Computed values

| Formula | Space group | System | Theory | Result | expt. |
|---|---|---|---|---|---|
| 2H-SnS2 | P-3m1 | - | PBEsol on HSE06 bands+SOC | electron mobility (directional average, 300 K) 74.24 cm²/(V s); basal-plane electron mobility at 300 K 78.70 cm²/(V s); mobility of electrons parallel to the c axis at T = 300 K 65.33 cm²/(V s); longitudinal electron mobility (parallel to stress, 300 K) 78.70 cm²/(V s); mean electron mobility transverse to the applied stress at 300 K 72.01 cm²/(V s); directionally averaged hole mobility at 300 K 17.50 cm²/(V s) | electron mobility 18 cm²/(V s) (Hall mobility, n-type), electron mobility 50 cm²/(V s) (single crystal) |
| zinc-blende AlAs | F-43m | at 2 GPa | rVV10 | electron effective mass 0.32 m₀ | AlAs (F-43m) at ambient pressure: electron mass 0.71 m_e (density-of-states, X minimum) |
| CaZn2P2 | P-3m1 | -3% uniaxial strain parallel to [0001] | PBEsol | lattice parameter along the a axis 4.010 Å; lattice parameter c 6.530 Å; density ρ 4.251 g/cm3; average nearest-neighbor distance ⟨d_NN⟩ 2.505 Å; d_min(P–first shell) 2.415 Å; maximum first-shell P–neighbour separation r_max 2.464 Å | unstrained CaZn2P2 (CaAl2Si2 type, P-3m1): a = 4.038, c = 6.836 Å (X-ray diffraction) |
| NaInO2 | R-3m | - | PW91 | computed smallest direct gap 2.173 eV | band gap 3.9 eV (rhombohedral delafossite, powder, diffuse reflectance spectroscopy) |